formula  symmetry  case  functional  remark  result  experiment
Zr₇Cu₂Te₂  #12  treated as non-magnetic  r²SCAN  -  heat of formation -0.43 eV/atom  -
Co₃CrO₄(OH)₄  #19  -  r²SCAN  -  net spin moment 0.00 μ_B/atom  -
Ra2BaUO6  Fm-3m  -  HSE06  -  computed minimum direct band gap 4.02 eV  -
MgHgO₂  #194  -  G0W0 from r2SCAN (with r2SCAN's spin-orbit coupling added)  -  computed minimum direct band gap (G0W0+SOC) 3.82 eV; computed G0W0+SOC direct–fundamental gap difference 0.31 eV  -
LiScS₂  #8  treated as non-magnetic  r²SCAN  -  V/N 17.9 Å3/atom  -
LuIr₂B₂  #129  treated as non-magnetic  r²SCAN  -  V/N 13.0 Å3/atom  -
HfAsPS₂  #156  -  HSE06  -  computed minimum direct band gap 1.53 eV  -
CaMn3Al4O12  Im-3  -  r2SCAN+U  -  V/N 9.2 Å3/atom  -
alpha-sodium metavanadate  -  -  HSE06  -  computed minimum direct band gap 4.90 eV  band gap = 3.1 eV (powder, 295 K, diffuse reflectance)
Li₃AuO₄  #65  -  r²SCAN  -  V/N 9.2 Å3/atom  -
Li3GeBO5  P21  -  PBE  -  heat of formation -2.08 eV/atom  -
thallium metavanadate  #8  -  r²SCAN  -  heat of formation -2.06 eV/atom  -
niobium(III) oxide  #148  -  r²SCAN  -  density 5.69 g/cc; energy relative to the most stable decomposition products -24 meV/atom; atomization energy per atom 6.86 eV/atom  -
Ag₃BiS₃  #13  -  r2SCAN+rVV10  -  heat of formation -0.18 eV/atom  -
VS  P63/mmc  double counting: following, kelvin: 600  PBEsol+DMFT at 600 K  -  magnetic-ion contribution to the states at the poorer edge of the DMFT gap (0 if there is no gap or a wide band sets it) 86 %  -
SrMnBeAs₂  #129  -  HSE06  -  computed electronic band gap 1.07 eV  -
Li₇Rh₇B₄  #65  -  PBEsol  -  net spin moment 0.00 μ_B/atom  -
Dy₃Co₁₁B₄  #191  -  PBE  4f moments left out  net spin moment 0.40 μ_B/atom  saturation moment per atom = 1.046 μB
Y6Se11  C222  -  r²SCAN  -  density 5.77 g/cc; energy relative to the most stable decomposition products 22 meV/atom; atomization energy per atom 5.01 eV/atom; Fermi-level density of states 0.05 per eV per atom  -
K₂Mn₂VS₄  #72  -  r2SCAN+rVV10  -  heat of formation -1.24 eV/atom  -
NiC₄Bi₂  #11  -  r2SCAN+rVV10  -  density 7.56 g/cc; energy relative to the most stable decomposition products 71 meV/atom; atomization energy per atom 5.76 eV/atom; Fermi-level density of states 0.27 per eV per atom  -
TlAl₂SbO₆  #147  -  r2SCAN+rVV10  -  shear modulus of elasticity 36 GPa; Young's modulus E 88 GPa  -
CsNaS  #129  -  PBE  -  net spin moment 0.00 μ_B/atom  -
Ni₂HfTe₂  #11  -  r²SCAN  -  heat of formation -0.59 eV/atom  -